Computed values

In the lab, CuInO2 (R-3m) shows a volume of 13.60 Å³/atom (diffraction). According to GGA-PBEsol, monoclinic CuInO2 (C2) has a volume per atom of 13.1 Å³ per atom. At the r²SCAN level, monoclinic ordered Hf0.25Zr0.75N (C2/m) shows a volume per atom of 11.9 Å³ per atom. According to GGA-PBEsol, tetragonal Fe7Ru3PdNi3 (P4mm) (remark: doubtful) has a volume per atom of 11.7 Å³ per atom. According to rev-vdW-DF2, hexagonal WReS4 (P-6m2) has a volume per atom of 17.7 Å³ per atom.